First-principles data

- Zr3O [P6322]: r2SCAN+rVV10 density of states within about 0.2 eV of the Fermi energy 0.642 states/eV per atom
- Sc6TeO12 [R-3], P = 8 GPa: HSE06 cell parameter a 9.131 Å, lattice parameter c 8.622 Å, crystallographic density Dx 4.715 g/cm³, average nearest-neighbour interatomic distance 1.972 Å, shortest center-to-vertex distance in the O coordination polyhedron 1.897 Å, longest O–neighbour distance in the first coordination sphere 2.203 Å; vs expt.: Sc6TeO12 (rhombohedral, R-3) at ambient pressure: a = 9.245, c = 8.734 Å (298 K, powder XRD)
- PtCu [Pm-3m]: vdW-DF3-opt1 (remark: doubtful: it includes the strain energy of another functional's geometry) structural energy difference relative to the Pmmn form -10.57 meV/atom
- ordered W0.25Mo0.75S1.5Se0.5 [Imm2]: rev-vdW-DF2 enthalpy of formation -0.92 eV per atom
- Cu2ZnPbTe4 [Aem2]: r²SCAN average volume per atom 29.6 A^3/atom
- HgZn2Te3 [Imm2]: SG4 isotropic aggregate VS 1.714 km s⁻¹, Debye temperature from elastic wave velocities 184.1 K
- Ti2Ni4ZnAl [P-3m1], uniaxially strained by -3.6% along [1-100]: r²SCAN average volume per atom 12.8 A^3/atom
- SrCu3O4 [P4/mmm]: PBEsol (remark: doubtful) average volume per atom 13.2 A^3/atom
- Zr4WN4 [I4/m]: r²SCAN reflectance at 589 nm 53.23 %, refractive index n (λ = 589 nm) 2.972, extinction coefficient κ (λ = 589 nm) 3.105, refractive index n (λ = 193 nm) 2.221, extinction coefficient κ (λ = 193 nm) 1.619
- ordered Hf0.75Zr0.25S2 [P2/m]: HSE06+D3 average volume per atom 23.3 A^3/atom
- MoPt2S6 [C2/m]: HSE06 largest local magnetic moment (spin contribution) 1.748 μ_B
- Ba4BiI5 [Immm]: evGW@r2SCAN (remark: doubtful: the differences between the cells may be largely numerical noise or rounding) calculated band gap Eg 2.78 eV
- ordered NiSi0.25Ge0.75 [Pm], +3% (010) biaxial strain, out-of-plane dimension fixed: PBEsol (remark: doubtful) ΔE vs. the undeformed cell 22.83 meV/atom
- TiPdPb [F-43m]: PET-OMat-S+D3(BJ) (machine-learned potential) average volume per atom 20.2 A^3/atom
- Hf5RhNi4 [P4/mmm]: r²SCAN density of states within about 0.2 eV of the Fermi energy 0.813 states/eV per atom
- ReRu2Sb [Fm-3m], on the lattice of MnRu2Sb: r²SCAN total magnetic moment per atom 0.96 μ_B/atom
- ordered Sn1.5Si1.5N4 [C2], +1.5% [001] uniaxial strain, lateral dimensions fixed: r²SCAN ΔE vs. the undeformed cell 2.049 meV/atom, axial stress under uniaxial loading (tensile positive) 4.016 GPa
- ordered PbS0.2Se0.6Te0.2 [R3m]: mTASK calculated lowest direct bandgap 1.535 eV
- ordered MnClBr0.5I0.5 [R3m]: r2SCAN+rVV10 total magnetic moment per atom 1.67 μ_B/atom
- Cd2Mg5S4Se3 [R3m]: PBEsol average volume per atom 24.7 A^3/atom
- Sc2Pt9Ga [P4/mmm]: LDA average volume per atom 15.0 A^3/atom
- LiZrPtIn [P4/nmm]: MACE-MPA-0 (machine-learned potential) elastic constant C44 31.72 GPa, νH 0.333, polycrystalline longitudinal sound velocity 3.858 km s⁻¹, isotropic aggregate VS 1.929 km s⁻¹, Debye temperature from elastic wave velocities 243.6 K
- Ir2InB [Cmcm]: mBEEF (remark: doubtful: the average over energy may be far from the value at the Fermi level itself, and can even change the other way) density of states within about 0.2 eV of the Fermi energy 0.305 states/eV per atom
- Co3Ni8 [C2/m]: SevenNet-l3i5 (machine-learned potential) average volume per atom 10.8 A^3/atom
- C30H36Br2N2S4 [P-1]: rVV10 (remark: doubtful: the gap is so narrow that the bands may be inverted) CBM effective mass 1.57 m0
- Mo2SnS2Se4 [P3m1]: r2SCAN0 calculated band gap Eg 1.06 eV
- Th3P4-type Hf3N4, uniaxially strained by -2.4% along [111]: MGGAC CBM effective mass 0.42 m0
- PtAuS2 [P2/m]: HSE06 (remark: doubtful: it includes the strain energy of another functional's geometry) enthalpy of formation -0.26 eV per atom
- Tl2YBiS4 [P2/m]: AM05 bulk modulus K 46 GPa
- InAlPSb [P3m1]: BEEF-vdW elastic constant C44 21.88 GPa, νH 0.271, HV (empirical estimate) 4.174 GPa, polycrystalline longitudinal sound velocity 4.529 km s⁻¹, isotropic aggregate VS 2.541 km s⁻¹, Debye temperature from elastic wave velocities 275.4 K
- TaRhCoHg [I-4m2]: SevenNet-0 (machine-learned potential) (remark: doubtful: it relaxed to a cell whose proportions differ from the given one's by over 8%) elastic constant C44 53.96 GPa, νH 0.455, polycrystalline longitudinal sound velocity 4.028 km s⁻¹, isotropic aggregate VS 1.152 km s⁻¹, Debye temperature from elastic wave velocities 155.9 K
- Co3Al2Se6 [R3]: PBEsol enthalpy of formation -0.31 eV per atom